At the DFT-PBE level, a (110)-oriented surface of cubic diamond (C) (8.8 Å film, hydrogen-capped) shows a VBM depth below vacuum of 3.13 eV.

At the DFT-PBEsol level, YSc4Al3N8 (Pm) shows a cell volume per atom of 10.6 Å3/atom.

According to DFT-PBEsol, MgAl2O4 spinel has a cell volume per atom of 9.6 Å3/atom. In experiments on MgAl2O4 (Fd-3m), the volume is 9.42 Å³/atom (diffraction).

At the DFT-PBE level, SnC3Si12 (P3m1) shows a density of electronic states g(E) within roughly 0.4 eV on either side of the Fermi level of 0.138 states/eV per atom and a mixing enthalpy with respect to P3m1 SnSi3 and P3m1 CSi3 of 38.59 meV atom⁻¹.

At the WC level, a (11-20)-oriented surface of Ga2NP (P3m1) (5.3 Å film) (remark: doubtful: it includes the strain energy of another functional's geometry) shows a γ_surf of 0.72 J m-2.

At the DFT-PBE level, SnPbSi2Ge4 (Cm) shows a modulus of rigidity (Hill average) of 34.00 GPa, a VRH Young's modulus of 83.93 GPa, a highest phonon frequency at q = 0 for the cell used in the calculation of 363.8 1/cm, a mixing enthalpy with respect to Cm SnSiGe2 and Cm PbSiGe2 of 2.957 meV atom⁻¹, a νH of 0.234 and a polycrystalline longitudinal sound velocity of 4.296 km/s.

According to PET-MAD-S 1.6 (machine-learned potential), HfZrTi2W8 (P3m1) has an E_f of -0.04 eV/atom.

At the PBE+D3(BJ) level, a two-dimensional (2D) nanosheet of ordered In0.5Ga0.5S0.5Se0.5 (P3m1) (3 layers) shows a cleavage energy of 0.37 J m-2.

According to DFT-PBE, the neutral Mo vacancy in NbMo (Cmmm) (32-atom cell) has a density of electronic states g(E) within roughly 0.4 eV on either side of the Fermi level of 0.818 states/eV per atom.

At the DFT-PBE level, a (100)-oriented surface of FeNi4 (C2/m) (3.6 Å film) shows a workfunction of 4.87 eV. Measurements on FeNi4 (Fm-3m) find a work function of 5 eV.

According to DFT-r2SCAN, a (10-10)-oriented surface of hexagonal InN (6.1 Å film) has an electron affinity (EA) of 4.52 eV. Measurements on InN (P63mc) find an electron affinity of 5.8 eV.

According to HSE06@PBE, a two-dimensional (2D) nanosheet of ordered Mg0.5Zn0.5Cl2 (P2/m) (1 layer) has a VBM depth below vacuum of 8.97 eV.

According to HSE06@PBE, the (100) surface of Pb5Se4Te (C2/m) (12.6 Å film) has a VBM depth below vacuum of 4.91 eV.

According to DFT-r2SCAN, an As substitutional on Se in ThOSe (P4/nmm) (1 in 8) has a substitutional energy of 2.62 eV.

According to PET-OMat-S (machine-learned potential), Cr substituting for Nb in WNbS2Se2 (P3m1) (1 in 4) (remark: doubtful: it includes the strain energy of another functional's geometry) has a substitutional energy of 0.97 eV.

At the PET-MAD-S 1.6 (machine-learned potential) level, ZnGeN2 (P21/c) shows an E_f of -0.29 eV/atom.

At the MACE-MPA-0 (machine-learned potential) level, a (010)-oriented surface of ordered CsO3Br0.5Cl0.5 (Cm) (6.4 Å film) shows a γ_surf of 0.17 J m-2.

At the PBE+D3(BJ) level, GeSiC (Imm2) shows a density of electronic states g(E) within roughly 0.2 eV on either side of the Fermi level of 0.045 states/eV per atom.

According to PET-OMat-S (machine-learned potential), IrNiSi2 (Pmc21) has a bulk elastic modulus of 186 GPa.

According to DFT-PBEsol, GaAl2PAs2 (P3m1) has a cell volume per atom of 22.0 Å3/atom.

According to DFT-PBEsol, the neutral Ti vacancy (site 1 of 2) in ordered Hf0.25Zr0.25Ti0.5O2 (I-4) (24-atom cell) has a net spin magnetisation per cell of 4 μB and a maximum site-projected spin moment of 0.653 μB.

At the DFT-PBEsol level, a (001)-oriented surface of PtPb4 (Ccce) (6.7 Å film) shows a γ_surf of 0.61 J m-2.

According to DFT (LDA), Ba substituting for Y (site 2 of 3) in Y6ScInN8 (C2/m) (1 in 12) (remark: doubtful: a missing or small moment may come from starting with too little spin, or none) has a net spin magnetisation per cell of 0.000 μB and a maximum site-projected spin moment of 0.000 μB.

At the revPBE level, ordered LiTa0.5Nb0.5O3 (C2) shows a cell volume per atom of 12.9 Å3/atom.